Within bond-order (force field), CdZnTe2 in P3m1 (-1.5% uniaxial strain along [11-20]) is found to have a V/N of 31 Å^3/atom.
Within HSE06@PBE, ordered Si₀.₅Ge₀.₅O₂ in P2₁/c (+1.5% (001) biaxial strain) is found to have a calculated E_g^dir of 4.864 eV.
Hf2Ti5IrSi8 in Pm (+2.4% biaxial strain in the (010) plane) was studied in DFT (r2SCAN), where its maximum distance from Si to its first-shell neighbors equals 3.102 Å and its out-of-plane strain normal to (010) equals -1.891 %.
Mg₄HfTiS₈ in P222₁ was studied in hybrid DFT (HSE06), where its calculated E_g^dir equals 2.071 eV.
Within rev-vdW-DF2, TaMoS₃Se in P3m1 (-0.8% (0001) biaxial strain) is found to have a cell length a of 3.253 Å, a lattice constant c of 12.42 Å, a volumetric mass density of 6.595 g/cm^3, a mean nearest-neighbour distance of 2.459 Å, a shortest Ta–neighbor distance in the first coordination shell of 2.460 Å and a maximum distance from Ta to its first-shell neighbors of 2.463 Å.
Mg2CdZnSe4 in Pm was studied in DFT (r2SCAN), where its V/N equals 26 Å^3/atom.
ScZnAlO₄ in R3m (+2% (0001) biaxial strain) was studied in MACE-MPA-0 (machine-learned potential), where its V/N equals 11 Å^3/atom.
ordered Sn₀.₂Si₀.₈C in P3m1 (+0.8% (0001) biaxial strain) was studied in GLLB-SC, where its calculated electronic band gap equals 1.6 eV.
TiSiC₂ in P6₃mc was studied in PET-OMat-S (machine-learned potential), where its arithmetic mean of the Voigt and Reuss shear moduli equals 75.00 GPa, its aggregate Young's modulus Y (VRH) equals 196.6 GPa, its elastic stiffness coefficient c11 equals 317.1 GPa, its elastic stiffness coefficient c12 equals 108.7 GPa, its elastic stiffness coefficient c13 equals 90.87 GPa and its elastic stiffness coefficient c33 equals 342.6 GPa.
Within DFT-PBEsol, CoAgAl₂ in P4/mmm (antiferromagnetic order between adjacent (001) planes) is found to have a V/N of 14 Å^3/atom.
SiSnGe₂O₈ in P2/m was studied in DFT-PBEsol, where its direction-averaged hole mass m_h (harmonic mean) equals 1.401 mₑ.
HfTeO₄ in Cmmm was studied in DFT (LDA), where its direction-averaged hole mass m_h (harmonic mean) equals 2.900 mₑ.
CdSe in P6₃/mmc was studied in DFT-PBE, where its V/N equals 24 Å^3/atom. Experimentally, CdSe (P63mc) has a volume of 28.05 Å³/atom (diffraction).
CoCu in R3̄m was studied in MEAM (force field), where its arithmetic mean of the Voigt and Reuss shear moduli equals 67.03 GPa, its aggregate Young's modulus Y (VRH) equals 180.6 GPa, its elastic stiffness coefficient c11 equals 302.3 GPa, its elastic stiffness coefficient c12 equals 147.3 GPa, its elastic stiffness coefficient c13 equals 147.2 GPa and its elastic stiffness coefficient c33 equals 286.7 GPa.
ordered InSb₀.₂₅P₀.₇₅ in P4̄3m was studied in PET-OMAD-S (machine-learned potential), where its H_V (empirical estimate) equals 4.167 GPa, its longitudinal wave velocity of the polycrystalline aggregate equals 4.285 km s⁻¹, its S-wave velocity of the polycrystalline material equals 2.329 km s⁻¹ and its elastic Debye temperature θ_D equals 256.3 K.
Within PET-OMAD-S (machine-learned potential), CdGa₂SnSb₄ in Cm is found to have a formation energy per atom of 0.0 eV atom⁻¹.
Within DFT (r2SCAN), HfPb4Ge5 in I-4 is found to have a V/N of 31 Å^3/atom.
An ultrathin sheet of VNbS₄ (+1% uniaxial strain along the shortest lattice vector) was studied in DFT-PBE, where its mean density of states in a window of roughly ±0.2 eV centred on E_F equals 0.420 states/eV per atom, its near-E_F spin polarization equals -31.07 %, its largest atomic spin magnetic moment equals 1.025 Bohr magnetons, its energy difference ΔE with respect to the unstrained lattice equals 0.715 meV atom⁻¹ and its uniaxial stress (tension positive) equals 0.841 N/m.
Ti₃Ag in Pm3̄m was studied in DFT-PBEsol, where its Voigt-Reuss-Hill Poisson ratio ν_VRH equals 0.425, its longitudinal wave velocity of the polycrystalline aggregate equals 4.890 km s⁻¹, its S-wave velocity of the polycrystalline material equals 1.763 km s⁻¹ and its elastic Debye temperature θ_D equals 234.8 K.
MgZnHfSnO6 in R3 (+2.4% uniaxial strain along [0001]) was studied in DFT (r2SCAN), where its calculated E_g^dir equals 3.878 eV.
half-Heusler TiCoSb ([110] axis strained uniaxially by -1.2%) was studied in GW (G₀W₀@PBE), where its calculated E_g^dir equals 2.035 eV.
Within GFN1-xTB (tight binding), zincblende InP ((001) in-plane biaxial strain of +1%, no out-of-plane cell relaxation) (remark: without LO-TO splitting) is found to have an ω_max(Γ) of 322 cm-1. In experiments on unstrained InP (zinc blende, F-43m), the highest zone-centre phonon is 302 cm⁻¹ (confocal micro-Raman).
Within DFT-PBE, Sn₂Ge₃Se₃Te₂ in R3m (+2.4% [010] uniaxial strain, lateral dimensions fixed) is found to have a calculated E_g^dir of 0.510 eV.
Within WC, ordered GaAs₀.₅Sb₀.₅ in P3m1 (remark: without LO-TO splitting) is found to have an ω_max(Γ) of 253 cm-1.
Within MACE-MPA-0 (machine-learned potential), CoTiCu₂ in Pmmm is found to have a formation energy per atom of 0.0 eV atom⁻¹.
tetragonal GeO₂ (+1.5% (001) biaxial strain) was studied in HSE06@PBE, where its calculated E_g^dir equals 2.846 eV. Measurements on unstrained GeO2 (rutile, P42/mnm) find a band gap of 4.68 eV.
Within DFT-PBE, an ultrathin sheet of Fe₂PCl (remark: doubtful) is found to have a WF of 5.5 eV.
Within RPBE, WSiC₂ in P3m1 (remark: doubtful: it includes the strain energy of another functional's geometry) is found to have a formation energy per atom of 0.2 eV atom⁻¹.
Within TPSS, Hf₂CN in Pmmm (remark: doubtful: it includes the strain energy of another functional's geometry) is found to have a ΔE relative to the Pm configuration of -6.393 meV atom⁻¹.
tetragonal GeS₂ in I4̄2d was studied in PBE+D3(BJ), where its arithmetic mean of the Voigt and Reuss shear moduli equals 16.48 GPa, its aggregate Young's modulus Y (VRH) equals 40.55 GPa, its elastic stiffness coefficient c11 equals 45.22 GPa, its elastic stiffness coefficient c12 equals 1.23 GPa and its elastic stiffness coefficient c13 equals 28.59 GPa. As measured, GeS2 (amorphous) has a shear modulus of 6.06 GPa (glass, listed for glass transition range) and a Young's modulus of 20 GPa.
Within CHGNet 0.3.0+D3(BJ) (machine-learned potential), ordered Sc₀.₇₅In₀.₂₅N in Pm3̄m is found to have a V/N of 11 Å^3/atom.
Within DFT (r2SCAN), ordered W₀.₅Mo₀.₅N in Pmm2 (remark: without LO-TO splitting) is found to have an ω_max(Γ) of 585 cm-1.